Computed values

Crystal & Space group & Case & Method & Result & expt. \\
\hline
Hf2Au intermetallic & I4/mmm, tetragonal & - & DFT-HSE06 & average volume per atom 20.5 Å^3/atom & volume 20.19 Å³/atom (diffraction) \\
neodymium boride NdB4 & P4/mbm, tetragonal & - & PBE0 & lattice parameter along the a axis 7.212 Å; lattice constant c 4.105 Å & a = 7.22, c = 4.102 Å \\
stibnite Sb2S3 & Pnma & - & r²SCAN+D4 & longitudinal acoustic velocity (vL) 3.26 km/s; transverse elastic wave velocity 1.88 km/s; θ_Debye 203 K & Debye temperature 310 K (orthorhombic) \\
zinc blende GaP & - & - & r²SCAN-L & average volume per atom 20.3 Å^3/atom & volume 20.24 Å³/atom (diffraction) \\
trigonal CsNO3 & - & - & DFT-PBEsol & average volume per atom 17.3 Å^3/atom & volume 18.00 Å³/atom (diffraction) \\
chalcopyrite AgFeSe2 & - & - & DFT-r2SCAN & spin moment of iron 3.46 μ_B & - \\
forsterite (Mg2SiO4) & Pnma, orthorhombic & - & optB88-vdW & calculated electronic band gap 4.85 eV & band gap 8.8 eV (forsterite, 298 K, approximate value) \\
galena (PbS) & - & on the r2SCAN+rVV10 structure & HISS & calculated electronic band gap 0.97 eV & band gap 0.41 eV (cubic, 298 K) \\